Simulation summary

Sb2SO6 (C2/c)
functional: PBEsol+D3(BJ)
calculated bandgap: 3.0 eV

YZn2 (Imma)
functional: PBEsol
incompressibility: 76 GPa

BaMgO6SrW (F-43m, #216)
functional: PBEsol
lowest zone-center optical phonon frequency (negative if imaginary): -61.05 cm-1

ordered CdS0.5Se0.25Te0.25 (R3m, #160), +1.5% [1-100] uniaxial strain, lateral dimensions fixed
functional: PET-OMAD-S (machine-learned potential)
remark: without LO-TO splitting
highest optical phonon frequency at Γ: 282 cm-1

ordered Mg0.5Cd0.5SnSb2 (I-4, #82)
functional: r2SCAN
remark: without LO-TO splitting
highest optical phonon frequency at Γ: 256 cm-1

ordered Cd0.2Zn0.8O (C2/m, #12)
functional: HSE06
calculated E_g^dir: 2.490 eV

ordered ZrSSe0.5Te0.5 (P3m1, #156)
functional: HSE06+D3(BJ)
calculated bandgap: 0.0 eV

zirconium carbosulfide MAX phase (P63/mmc, #194), +3% (10-10) biaxial strain
functional: AM05
calculated bandgap: 0.0 eV
experiment: unstrained Zr2CS (211 MAX phase, hexagonal, P63/mmc): band gap = 0 eV (metallic, no gap)

germanium diselenide (I4/mcm, #140)
functional: LDA
average volume per atom: 22 Å³/atom

Ba2MgO6Sb (Fm-3m, #225)
functional: SevenNet-0 (machine-learned potential)
formation energy per atom: -2.3 eV atom⁻¹

LaRhZnGe2 (I-4m2)
functional: PBEsol
incompressibility: 113 GPa

ordered Sc0.8Ga0.2N (C2/m, #12)
functional: HSE06
average volume per atom: 11 Å³/atom

zircon-type lutetium orthophosphate, pressure: 6 GPa
functional: optB88-vdW
average volume per atom: 11 Å³/atom
experiment: LuPO4 (I41/amd) at ambient pressure: volume = 11.40 Å³/atom (diffraction)

Ga2SeS (R3m), +1% uniaxial strain along [1-100]
functional: r²SCAN+D3(BJ)
strain-induced change in total energy: 0.734 meV/atom
uniaxial normal stress (compression negative): 1.018 GPa

VMoSi2C4 (P3m1)
functional: PBEsol
remark: without LO-TO splitting
highest optical phonon frequency at Γ: 801 cm-1

ordered In0.25Al0.5Ga0.25As0.25P0.75 (Pm, #6)
functional: r²SCAN+D4
average volume per atom: 22 Å³/atom

wurtzite BP (P63mc)
functional: r2SCAN
average volume per atom: 12 Å³/atom
experiment: BP (F-43m): volume = 11.68 Å³/atom (diffraction)

Ba2PbSSe3Sn (Pm, #6), +2% [001] uniaxial strain, lateral dimensions fixed
functional: PET-OMat-S (machine-learned potential)
remark: without LO-TO splitting
highest optical phonon frequency at Γ: 182 cm-1

Cd2Zn2SeTe3 (P-4m2)
functional: Stillinger-Weber (force field)
remark: without LO-TO splitting
highest optical phonon frequency at Γ: 297 cm-1

Br6CdK2Sn (R3, #146)
functional: PET-MAD-S 1.6 (machine-learned potential)
Hill-averaged shear modulus G_H: 7.28 GPa
VRH Young's modulus: 19.79 GPa
elastic tensor component C11: 36.74 GPa
elastic tensor component C12: 23.21 GPa
elastic tensor component C13: 17.41 GPa
elastic tensor component C33: 26.82 GPa

Ba2CaScSb2 (P-4m2)
functional: PET-OMat-S (machine-learned potential)
average volume per atom: 36 Å³/atom

Ba2NbO4 (I4/mmm, #139)
functional: optB86b-vdW
calculated bandgap: 0.0 eV

rock-salt LaO (Fm-3m), +3% biaxial strain in the (001) plane
functional: LAK
density of states N(E) averaged over approximately E_F ± 0.2 eV: 0.546 states/eV per atom
⟨v_F⟩: 6.669 10⁵ m/s
strain-induced change in total energy: 22.04 meV/atom
avg. in-plane stress (+ = tension): 6.427 GPa

Ge4NbTi3Zr4 (I-42m, #121)
functional: r2SCAN
calculated density: 6.764 g/cm³
average distance from each atom to its closest neighbor: 2.740 Å
unit-cell parameter a: 5.409 Å
c lattice constant: 14.97 Å
average distance between Ti and its 8 nearest neighbours: 2.714 Å
average distance between Nb and its 8 nearest neighbours: 2.723 Å